Simulation summary

| Crystal | Symmetry | Case | Method | Calculated smallest direct gap [eV] | measured |
|---|---|---|---|---|---|
| LaScO3 | P3m1, trigonal | at a pressure of 16 GPa | optB86b-vdW | 3.997 | LaScO3 (Pnma) at ambient pressure: band gap 6.0 eV (onset of optical conductivity) |
| SnGeO4 | Cmmm | +2% biaxial strain in the (001) plane | GW (G0W0 from PBE) | 2.372 | - |
| GaAl2PAs2 | P3m1 | at 3 GPa | GW (G0W0 from PBE) | 2.554 | - |
| Ge2SbInTe5 | P3m1, trigonal | - | HSE06@PBE | 0.772 | - |
| ordered InSe0.5S0.5 | P-3m1, trigonal | - | GW (G0W0 from PBE) | 1.217 | - |
| KAg2PS4 | I-42m, tetragonal | - | HSE06@PBE | 2.762 | - |
| In2GaAlN4 | Pm | - | HSE06 | 1.902 | - |
| ordered Hf0.5Zr0.5SSe | - | isolated sheet | GLLB-SC | 1.562 | - |
| GeSi2N4 | P2_1/m, monoclinic | +1.5% biaxial strain parallel to (001) | GFN1-xTB (tight binding) | 3.706 | - |
| InAl2P3 | P3m1, trigonal | - | LDA | 1.969 | - |
| LaYAl2O6 | R32, rhombohedral | - | HSE06@PBE | 6.722 | - |
| AgGaSeTe | Cc, monoclinic | -1.2% biaxial strain parallel to (001) | HSE06@PBE | 1.169 | - |